DFT results

Sr2Hf7O16 in R-3 | r2SCAN | electronic permittivity: 4.23 | ionic permittivity: 13.7 | refractive index: 2.06 | birefringence: 0.025 | reflectance below the gap: 0.120 | electronic polarisability: 38.8 Å³ per formula unit
HfTiN2 in P4/mmm, at 300 K | r2SCAN | frequency below which heat is carried (50%): 120 cm-1 | frequency below which heat is carried (90%): 178 cm-1
Cu2ScInO4 in P-3m1 | r2SCAN with spin–orbit coupling (remark: The undoped crystal's own electrons and holes change the coefficient by 10 μV/K or more up to 10¹⁹ per cm³ at 900 K, and the second set's often at heavier doping and lower temperature too. Those values hang on the gap, and on giving electrons and holes the same relaxation time. r2SCAN usually makes a gap too narrow. HSE06 gives these bands a gap of 2.10 eV) | undoped conductivity over relaxation time (600 K): 0.00069 ×10¹⁸ per Ω m s | undoped conductivity over relaxation time (900 K): 0.032 ×10¹⁸ per Ω m s
orthorhombic NH3BH3 in Cmc21 | r2SCAN+rVV10 | rms displacement at 298 K (B, a): 0.176 Å | rms displacement at 298 K (B, b): 0.171 Å | rms displacement at 298 K (B, c): 0.188 Å
monoclinic NaZn(SO4)F in C2/c, free carriers (electrons) | r2SCAN with spin–orbit coupling | Seebeck coefficient at 600 K (doping 1e+18 per cm³): -497 μV/K | Seebeck coefficient at 600 K (doping 1e+19 per cm³): -301 μV/K | Seebeck coefficient at 600 K (doping 1e+20 per cm³): -126 μV/K
monoclinic MgAlO(PO4) in P21/c | r2SCAN (remark: without LO-TO splitting) | highest zone-center phonon frequency: 1181 cm⁻¹
monoclinic Zr3O3N2 in Cm | r2SCAN | elastic constant (C11): 322 GPa | elastic constant (C12): 148 GPa | elastic constant (C13): 97.0 GPa | elastic constant (C22): 296 GPa | elastic constant (C23): 124 GPa | elastic constant (C33): 304 GPa
Sr2P7I in P213 | r2SCAN and r2SCAN+rVV10 | static dielectric constant: 12
Cs2Ni3Se4 in Fmmm | r2SCAN+rVV10 (remark: without LO-TO splitting) | highest zone-center phonon frequency: 302 cm⁻¹
Mo2Se3S in P3m1 | r2SCAN+rVV10 and r2SCAN | strongest infrared line: 290 cm-1 | strongest infrared line's intensity: 89.7 km/mol | total infrared intensity: 164 km/mol | highest polar longitudinal frequency: 438 cm-1
ε-GaSe, XPS Se 3d signal, reference: 2H-NbSe2, in space group 194 | r2SCAN | binding energy from the valence band top: 54.28 eV | binding energy shift: 1.18 eV | initial state part of the shift: 0.52 eV | screening part of the shift: 0.66 eV
triclinic CuGeF6 in P-1 | r2SCAN | highest phonon frequency: 721 cm-1 | highest longitudinal phonon frequency at gamma: 721 cm-1 | mean phonon frequency: 316 cm-1 | Debye temperature of the mean phonon frequency: 605 K | widest phonon gap: 0 cm-1 | zero point energy: 58.7 meV/atom
WN2 in Fd-3m, holes | HSE06 with spin–orbit coupling | Seebeck coefficient at 900 K (doping 1e+18 per cm³): 721 μV/K | Seebeck coefficient at 900 K (doping 1e+19 per cm³): 525 μV/K | Seebeck coefficient at 900 K (doping 1e+20 per cm³): 327 μV/K | Seebeck coefficient at 900 K (doping 1e+21 per cm³): 132 μV/K
hexagonal Sr3Ca3As4P2 in P-62m, hole carriers | HSE06 with spin–orbit coupling | Seebeck coefficient at 900 K (doping 1e+18 per cm³): -21 μV/K | Seebeck coefficient at 900 K (doping 1e+19 per cm³): 366 μV/K | Seebeck coefficient at 900 K (doping 1e+20 per cm³): 213 μV/K | Seebeck coefficient at 900 K (doping 1e+21 per cm³): 77 μV/K
trigonal AlSiO3 in P-31m | r2SCAN | mean on site force constant (Al): 348 N/m | mean on site force constant (Si): 580 N/m | mean on site force constant (O): 324 N/m
MgSn2O5 in Cmcm, electrons | HSE06 with spin–orbit coupling | Seebeck coefficient at 300 K (doping 1e+18 per cm³): -340 μV/K | Seebeck coefficient at 300 K (doping 1e+19 per cm³): -157 μV/K | Seebeck coefficient at 300 K (doping 1e+20 per cm³): -43 μV/K
monoclinic Ca6TeSe5 in C2/m, for T = 300 K | r2SCAN+rVV10 | lattice thermal conductivity within one 100 nm grain (a): 4.6 W/(m K) | lattice thermal conductivity within one 100 nm grain (b): 4.2 W/(m K) | lattice thermal conductivity within one 100 nm grain (c): 4.8 W/(m K)
monoclinic KCeSiS4 in P21/m | r2SCAN+rVV10 | computed band gap: 0.8 eV [observed: optical gap 2.68 eV (powder, diffuse reflectance)]
cubic ZrIrBi in F-43m | r2SCAN | electronic permittivity: 18.3 | ionic permittivity: 6.25 | refractive index: 4.28 | birefringence: 0.000 | reflectance below the gap: 0.386 | electronic polarisability: 13.6 Å³ per formula unit
tetragonal K5La4Si4O16F in I-4, hole carriers | r2SCAN with spin–orbit coupling (remark: The holes are so heavy that they may hop rather than move in bands, which the calculation assumes) | Seebeck coefficient at 900 K (doping 1e+18 per cm³): 893 μV/K | Seebeck coefficient at 900 K (doping 1e+19 per cm³): 694 μV/K | Seebeck coefficient at 900 K (doping 1e+20 per cm³): 496 μV/K | Seebeck coefficient at 900 K (doping 1e+21 per cm³): 299 μV/K
trigonal Mg2SiO4 in P-3m1, for T = 300 K | r2SCAN | lattice thermal conductivity within one 100 nm grain (a): 5.2 W/(m K) | lattice thermal conductivity within one 100 nm grain (b): 5.2 W/(m K) | lattice thermal conductivity within one 100 nm grain (c): 11 W/(m K)
BaZnS2 in Pnma, electrons | HSE06 with spin–orbit coupling | highest power factor over relaxation time (300 K): 3.0 ×10¹⁰ W/(m K² s) | highest power factor over relaxation time (600 K): 11 ×10¹⁰ W/(m K² s) | highest power factor over relaxation time (900 K): 23 ×10¹⁰ W/(m K² s)
orthorhombic Co3V2O8 in Cmc21, for T = 600 K | r2SCAN+U | lattice thermal conductivity (a): 3.5 W/(m K) | lattice thermal conductivity (b): 3.1 W/(m K) | lattice thermal conductivity (c): 3.9 W/(m K)
monoclinic In7GaO12 in C2/c | r2SCAN | mean phonon frequency (In): 177 cm-1 | mean phonon frequency (Ga): 208 cm-1 | mean phonon frequency (O): 434 cm-1